| crystal | symmetry | system | method | remark | result | lab value |
|---|---|---|---|---|---|---|
| Ni2FeSbO6 | R3 | - | r2SCAN+U | - | enthalpy of formation -1.51 eV atom⁻¹ | - |
| CaCeEuYBi2Au2O12 | P1 | - | r2SCAN | the magnetic order is undecided | net spin moment 0.30 μ_B/atom | - |
| YSi5 | Immm | - | r2SCAN | - | V/N 17.3 Å^3/atom | - |
| Li5Fe4Co2As6 | P2 | - | r2SCAN | - | calculated Eg (direct) 0.09 eV; calculated band-gap energy (incl. SOC) 0.05 eV | - |
| ScZrMn3Ga | P63mc | - | r2SCAN | - | enthalpy of formation -0.30 eV atom⁻¹ | - |
| Mn2FeCo | P4mm | - | r2SCAN | - | maximum local magnetic moment 3.41 Bohr magnetons; μ_0M_s 0.65 T; Fermi-level spin polarization magnitude 34 % | - |
| LuSc3O6 | Ia-3 | - | r2SCAN | - | calculated bandgap energy 4.16 eV | - |
| cubic LaCoO3 | - | - | r2SCAN | - | enthalpy of formation -2.51 eV atom⁻¹ | LaCoO3 (R-3c): formation enthalpy -1232 kJ/mol (powder, 298.15 K, acid solution calorimetry) |
| Al(NO3)2F | Fdd2 | - | r2SCAN+rVV10 | - | enthalpy of formation -1.23 eV atom⁻¹ | - |
| ZnFeAuSe3 | P4/nmm | - | r2SCAN+rVV10 | - | density 6.74 g/cm³; energy above the convex hull of competing phases 266 meV/atom; cohesive energy 3.27 eV atom⁻¹; total DOS at the Fermi energy 0.29 per eV per atom | - |
| Ge2Se5 | P41212 | - | r2SCAN+rVV10 | - | density 4.29 g/cm³; energy above the convex hull of competing phases 64 meV/atom; cohesive energy 3.28 eV atom⁻¹ | - |
| Ta7BiP | C2/m | - | r2SCAN+rVV10 | - | density 14.79 g/cm³; energy above the convex hull of competing phases 36 meV/atom; cohesive energy 7.43 eV atom⁻¹; total DOS at the Fermi energy 0.68 per eV per atom | - |
| La2VTe4 | P21/c | - | r2SCAN+rVV10 | - | enthalpy of formation -1.43 eV atom⁻¹ | - |
| Ru2InSb5 | Pnma | - | r2SCAN+rVV10 | - | net spin moment 0.00 μ_B/atom | - |
| Tb2Mo2Fe15 | R-3m | double counting: fixed, kelvin: 600 | PBEsol+DMFT at 600 K with a fixed double counting, paramagnetic | 4f levels left out; 4f moments left out | charge gap of the paramagnetic DMFT solution 0.0 eV; m*/m_DFT from DMFT 3.10; electronic specific heat coefficient γ per formula unit from dynamical mean-field theory 301.6 mJ/(mol K²); long-time μ_loc (DMFT) 1.60 Bohr magnetons; DMFT instantaneous local magnetic moment 2.31 Bohr magnetons | - |
| BaO | I-43d | - | r2SCAN | - | net spin moment 0.00 μ_B/atom | - |
| La2ZnRhSe6 | R-3m | - | r2SCAN+rVV10 | - | enthalpy of formation -1.16 eV atom⁻¹ | - |
| KFe3Mo2O11 | P321 | - | r2SCAN+U | - | calculated Eg (direct) 2.43 eV | - |
| FeIr2B | P-6m2 | - | r2SCAN | - | bulk modulus K 273 GPa | - |
| NaRh2NbO6 | R-3 | NSP calculation | r2SCAN | - | density 5.98 g/cm³; cohesive energy 5.34 eV atom⁻¹ | - |
| AlCr2TiN4 | P4/mmm | - | r2SCAN | - | V/N 8.9 Å^3/atom | - |
| SnSe3 | I4/mmm | - | r2SCAN+rVV10 | - | density 6.04 g/cm³; energy above the convex hull of competing phases 229 meV/atom; cohesive energy 3.00 eV atom⁻¹; total DOS at the Fermi energy 0.27 per eV per atom | - |
| Ti4Co2Pd3Sn4 | P42/nmc | - | r2SCAN | - | elastic shear modulus 59 GPa; Young's modulus (Y) 154 GPa | - |
| SbAsSe4 | P-3m1 | - | r2SCAN+rVV10 | - | net spin moment 0.00 μ_B/atom | - |
| LuAg3Br6 | P2/c | no spin | r2SCAN+rVV10 | - | enthalpy of formation -1.08 eV atom⁻¹ | - |
| SrCoO2F | P-1 | - | r2SCAN+U | - | net spin moment 0.00 μ_B/atom | - |
| Hf2Ti5 | R-3m | (0001) surface | r2SCAN | - | specific surface energy 1.83 J m⁻² | - |
| Ti3Te7 | P21/m | - | r2SCAN+rVV10 | - | V/N 28.0 Å^3/atom | - |
| ScCr2As2 | P4/nmm | - | r2SCAN+rVV10 | - | V/N 17.4 Å^3/atom | - |
| Mg3TiSe5 | P2/c | - | r2SCAN+rVV10 | - | net spin moment 0.00 μ_B/atom | - |
| BiNbO4 | P3121 | - | HSE06 | - | calculated Eg (direct) 4.84 eV; calculated band-gap energy (incl. SOC) 4.20 eV | BiNbO4 (phase not stated): band gap 3.5 eV; BiNbO4 (P-1): optical gap 3.36 eV (at an unstated temperature, by diffuse reflectance, on a polycrystal) |
| MgHfAl | P4/mmm | - | r2SCAN | - | V/N 19.8 Å^3/atom | - |